First-principles data

rhombohedral Ge3Ir2Te3 (space group R-3); r2SCAN+rVV10; density: 9.04 g/cm^3; E_hull (compound itself excluded from the hull): 36 meV/atom; cohesive energy Ec: 4.72 eV per atom
Cu3Ti-type Cu3Sn; r2SCAN meta-GGA; r2SCAN resistivity of a square wire of width 8 nm at room temperature: 16.6 μΩ-cm
monoclinic MgIn4Se7 (space group C2), (201) surface plane; r2SCAN meta-GGA; γ_surf: 0.5 J/m^2
BaInO3 (space group Pm-3m); r2SCAN meta-GGA; average volume per atom: 15 A^3/atom
trigonal Mg17HgSi9 (space group P31m); r2SCAN meta-GGA; density: 2.51 g/cm^3; E_hull (compound itself excluded from the hull): 27 meV/atom; cohesive energy Ec: 2.82 eV per atom
tetragonal SeO2 (space group P42/mbc), window: 700 1400; HSE06+D3; wavenumber of the most intense Raman band in the 700–1400 cm⁻¹ region at the HSE06 level: 907 1/cm; absolute Raman efficiency of the dominant line in the 700 to 1400 cm⁻¹ window at the HSE06 level: 532.6 10⁻⁹ per cm and steradian; total Raman scattering efficiency in the 700–1400 cm⁻¹ range (HSE06, LO modes excluded): 697.3 10⁻⁹ per cm and steradian; area of the dominant Raman band in the 700–1400 cm⁻¹ window normalised to the whole-spectrum area, from the HSE06 hybrid functional: 26 %; HSE06 maximum zone-center phonon frequency without the non-analytical term correction: 973 1/cm
tetragonal Ta5Sb4 (space group I4/m); r2SCAN meta-GGA; average volume per atom: 21 A^3/atom; vs experiment: volume = 20.62 Å³/atom (293 K, diffraction)
cubic Li3Pd (space group Fm-3m), (331) surface plane; r2SCAN meta-GGA; γ_surf: 0.7 J/m^2
monoclinic NdScTe6 (space group Pm); r2SCAN+rVV10; density: 6.15 g/cm^3; E_hull (compound itself excluded from the hull): 159 meV/atom; N(EF): 0.43 per eV per atom
monoclinic Ca2Hg2ZrTi3O12 (space group P21/c); r2SCAN meta-GGA; E_f: -2.8 eV per atom
monoclinic Ag2ZnIn2S5 (space group Cm); AMSET without the carriers' screening of phonons (r2SCAN's bands fitted to HSE06's, with spin-orbit coupling); p-type carrier mobility at 600 K computed with AMSET: 9 cm2/V·s; maximum p-type power factor at 600 K from AMSET: 4.1 μW/(cm K²); S (AMSET, p = 10¹⁹ cm⁻³, T = 600 K): 390 μV K⁻¹; figure of merit zT at 600 K and optimal hole doping, using an assumed value of κl: 0.22; hole mobility μh at 600 K along the second-highest-mobility axis (AMSET): 4 cm2/V·s; Fröhlich scattering rate for holes in the pristine material at 600 K: 198.8 per ps
LiTi3O4 (space group C2/m); r2SCAN meta-GGA; maximum local magnetic moment: 0.49 μB; μ_0M_s: 0.00 T; Fermi-level spin polarization magnitude: 0.00 %; energy of the lowest non-ferromagnetic order relative to the ferromagnetic state: -17 meV per magnetic atom
HgGeO3 (space group R-3); HSE06+D3; average volume per atom: 12 A^3/atom
rhombohedral Ag3Au3Nb2Te8 (space group R3m), temperature: 300, bands: hse06, carriers: holes, doping: 19; phonons at Γ and the response to a field (r2SCAN+rVV10); total (electronic + ionic) dielectric constant passed to AMSET: 9.3; effective polar phonon energy: 12 meV
tetragonal Sc4Zr3NbN8 (space group I4/mmm); r2SCAN with the coupling to phonons; linear specific heat coefficient at the r2SCAN level: 14.74 mJ/(mol K²)
rhombohedral Pt2Sn5 (space group R-3m); r2SCAN, from the Fermi surface; direction-averaged plasma frequency: 4.98 eV